{"formula": "Ag2AlGaS4", "sg": "I-4", "xc": "DFT (PBE)", "reciprocal of the direction-averaged inverse hole effective mass [m_0]": 0.592, "Hill shear modulus [GPa]": 21.05, "Young's modulus (Voigt–Reuss–Hill average) [GPa]": 56.77, "single-crystal elastic constant C11 [GPa]": 83.06, "single-crystal elastic constant C12 [GPa]": 53.36}
{"formula": "monoclinic palladium platinum cobalt oxide (PdPtCo2O4)", "sg": "No. 12", "xc": "DFT (r2SCAN)", "near-Fermi-level density of states (DOS, window half-width ≈ 0.2 eV) [states/eV per atom]": 0.139}
{"formula": "rhombohedral GeSc2Te4", "sg": "No. 160", "xc": "rev-vdW-DF2", "mean atomic volume [Å^3/atom]": 29}
{"formula": "PdCoNi2", "sg": "P-6m2", "xc": "TPSS", "remark": "doubtful: it includes the strain energy of another functional's geometry", "formation energy per atom [eV/atom]": 0.1}
{"formula": "CuO", "case": "sheet, on the lattice of SnO", "xc": "MS2", "workfunction [eV]": 4.5}
{"formula": "ScAl3O6", "sg": "Pm", "case": "on the lattice of GaAl3O6", "xc": "DFT (PBEsol)", "nearest-neighbor distance averaged over all atoms [Å]": 1.749, "average distance from the Sc site to its 4 nearest neighbors [Å]": 1.950}
{"formula": "ZnS", "sg": "P63/mmc", "case": "started as P63/mmc", "lab value": "ZnS (wurtzite 2H, P63mc): density 4.09 g/cm³ (X-ray density)", "xc": "PBE+D3(BJ)", "a-axis length [Å]": 3.873, "cell parameter along the c axis [Å]": 20.26, "density ρ [g/cm^3]": 3.687, "nearest-neighbor distance averaged over all atoms [Å]": 2.248, "smallest separation between any zinc atom and another atom [Å]": 2.236}
{"formula": "zincblende cadmium(II) sulfide", "lab value": "density 4.82 g/cm³ (cubic), a = 5.82 Å (zincblende, synthetic)", "xc": "DFT (PBEsol)", "density ρ [g/cm^3]": 4.831, "nearest-neighbor distance averaged over all atoms [Å]": 2.527, "a-axis length [Å]": 5.835, "average distance from the S site to its 4 nearest neighbors [Å]": 2.527}
{"formula": "orthorhombic sodium copper oxide (Na2CuO2)", "sg": "No. 71", "xc": "TPSS", "magnetic moment [μB per atom]": 0.2}
{"formula": "orthorhombic MnRu2NiAl4 intermetallic", "sg": "No. 65", "xc": "DFT (PBEsol)", "near-Fermi-level density of states (DOS, window half-width ≈ 0.4 eV) [states/eV per atom]": 0.525, "spin polarisation in the vicinity of the Fermi level [%]": -41.12, "largest single-site spin moment (m_max) [μ_B]": 1.977}
{"formula": "rhombohedral iron cobalt silicide (FeCoSi4)", "sg": "No. 166", "case": "at 5 GPa", "xc": "rev-vdW-DF2", "mean atomic volume [Å^3/atom]": 13}
{"formula": "BaSrHf2O6", "sg": "R3m", "xc": "r2SCAN0", "calculated band-gap energy [eV]": 6.4}
{"formula": "hexagonal tantalum niobium carbide (Ta5NbC6)", "sg": "No. 174", "case": "at 1.5 GPa", "xc": "DFT (PBE)", "calculated band-gap energy [eV]": 0.0}
{"formula": "Mo2NbCN2", "sg": "Pm", "xc": "MACE-MPA-0 (machine-learned potential)", "mean atomic volume [Å^3/atom]": 11}
{"formula": "hexagonal boron monoarsenide", "sg": "No. 194", "lab value": "BAs (F-43m): volume 13.63 Å³/atom (diffraction)", "xc": "r2SCAN+rVV10", "mean atomic volume [Å^3/atom]": 18}
{"formula": "SmAlGe", "sg": "I41md", "xc": "PET-OMat-S (machine-learned potential)", "formation energy per atom [eV/atom]": -0.7}